orthorhombic Ti₆Co₃Al₇ [Pmm2], at 15 GPa by GGA-PBE => lattice constant a 3.675 Å, b 3.860 Å, unit-cell parameter c 15.08 Å, mass density 5.069 g/cm3, mean distance to the closest neighbouring atom 2.580 Å, shortest center-to-vertex distance in the Al coordination polyhedron 2.504 Å
cubic ZrN [Fm3̄m], using the TiN cell parameters by LDA => elastic tensor component C44 128.8 GPa, Poisson's ratio (Voigt–Reuss–Hill average) 0.334, longitudinal wave speed c_L in a polycrystal 10.58 km/s, v_t (polycrystal) 5.286 km/s, Θ_D (elastic) 846.5 K; vs experiment: unstrained ZrN (B1, Fm-3m): Debye temperature = 515 K (calorimetric, computed per mole of metal atoms, not per mole of all atoms, low-temperature specific heat)
rhombohedral ordered Ge₀.₂₅Sn₀.₇₅S₁.₇₅Te₀.₂₅ [R3m] by SevenNet-0 (machine-learned potential) (remark: without LO-TO splitting) => highest Γ-point phonon frequency 294 1/cm
orthorhombic Al₂B₂N₃P [Pmm2], at 2 GPa by SCAN => calculated minimum vertical band gap 2.329 eV
tetragonal AgIn₂Sn₂ [I4mm] by GGA-PBEsol => calculated band gap E_g 0.00 eV
rhombohedral BiFe₂AlO₆ [R3] by GGA-PBE => V/N 11.3 Å³/atom
SnS2, sheet by LDA => lowest ω_opt(Γ) (< 0 if imaginary) 197.3 1/cm
rhombohedral Pt₃Zn₃Ge₂ [R3m], using the Pt₃Zn₃Sn₂ cell parameters by PW91 => density of states within about 0.2 eV of the Fermi energy 0.452 states/eV per atom
triclinic Re₂O₄Cl₅ [P1], -0.75% biaxial strain parallel to (001) by GGA-PBEsol (remark: doubtful) => reciprocal of the direction-averaged inverse hole effective mass 5.368 m0
Ag2MgPb [P63/mmc] by GGA-PBE => density of states within about 0.2 eV of the Fermi energy 0.297 states/eV per atom
TiSnS₄, 2D sheet, uniaxially strained by +1.5% along a shortest lattice vector by GGA-PBE => resulting in-plane strain in the transverse direction -0.408 %
trigonal ordered HgS₀.₂₅Se₀.₇₅ [P3m1], -1.2% biaxial strain parallel to (0001) by r²SCAN => relative change in the (0001) interplanar spacing 1.086 %
marcasite-type CrSb₂ by CHGNet 0.3.0 (machine-learned potential) (remark: not the ground state) => V/N 22.7 Å³/atom; vs experiment: volume = 22.59 Å³/atom (diffraction)
hexagonal ordered W₀.₅Mo₀.₅OS [P6̄m2] by vdW-DF2 => K_0 69 GPa
orthorhombic TaSi [Cmmm], using the ZrSi cell parameters by LDA => mean distance to the closest neighbouring atom 2.719 Å, ⟨d⟩ from the Ta site to its 12 NNs 2.908 Å
HfCoNiSi2 [I-4m2], +2.25% shear strain between [100] and [001] by GGA-PBEsol => mean distance to the closest neighbouring atom 2.344 Å, shortest center-to-vertex distance in the Hf coordination polyhedron 2.828 Å, longest Hf–neighbour distance in the first coordination sphere 3.072 Å
cubic Na₃AsSe₄ [I4̄3m], using the Na₃PSe₄ cell parameters by PET-OMAD-S (machine-learned potential) (remark: without LO-TO splitting) => highest Γ-point phonon frequency 274 1/cm
2H-WTe₂ by rev-vdW-DF2 => K_0 40 GPa
trigonal Ga₂NP [P3m1], using the Al₂NP cell parameters by HSE => calculated band gap E_g 0.00 eV
monoclinic ordered Ga₀.₄Al₀.₆ [C2/m], -3.6% biaxial strain parallel to (001) by GGA-PBE => longest Ga–neighbour distance in the first coordination sphere 3.063 Å, relative change in the (001) interplanar spacing 6.026 %
cubic PdAl₂ [Fm3̄m] by rev-vdW-DF2 => density of states within about 0.2 eV of the Fermi energy 0.390 states/eV per atom, average v_F 10.46 10⁵ m/s
triclinic CdZnNbVO₇ [P1], -3% biaxial strain parallel to (001) by GGA-PBE => longest Nb–neighbour distance in the first coordination sphere 1.942 Å, relative change in the (001) interplanar spacing 3.205 %
tetragonal NiPtAg₂Au₄ [P4/mmm] by r²SCAN => density of states within about 0.4 eV of the Fermi energy 0.457 states/eV per atom
cubic MgW₂ [Fd3̄m] by GGA-PBE => lowest ω_opt(Γ) (< 0 if imaginary) 91.11 1/cm